Simulation summary

| crystal | symmetry | system | method | atomic volume [Å^3/atom] | experimental value |
|---|---|---|---|---|---|
| Zn2Hg2Se2STe | Pm, #6 | - | HSE06 hybrid DFT | 26.6 | - |
| CaPt3B | P-6m2, #187 | - | vdW-DF-C09 | 15.3 | - |
| SrTiP2O8 | P-3, #147 | - | BLYP | 13.8 | SrTiP2O8 (C2/c): volume 12.90 Å³/atom (293 K, diffraction) |
| Mg5ZnO6 | P-3m1, #164 | at 10 GPa | rigid-ion Morse (force field) | 9.0 | - |
| Mo6PtRh | Pm-3, #200 | - | DFT (PBEsol) | 15.1 | - |
| InO | I4/mmm | +1% biaxial strain in the (001) plane | DFT-LDA | 17.8 | - |
| Cs2TlInBr4 | P2/m, #10 | - | PET-OMat-S (machine-learned potential) | 44.0 | - |
| TiNi3Li2 | P4/mmm, #123 | - | r²SCAN+SOC | 11.7 | - |
| LiCu3 | Pm-3m | - | r2SCAN meta-GGA | 11.5 | - |
| Nb3CoIr2Al6 | Cmmm, #65 | - | r2SCAN meta-GGA | 14.7 | - |
| CsRbK2Se2 | P4mm, #99 | - | r2SCAN meta-GGA | 38.8 | - |
| Nb5MoC3N3 | P3m1, #156 | - | MS0 | 10.7 | - |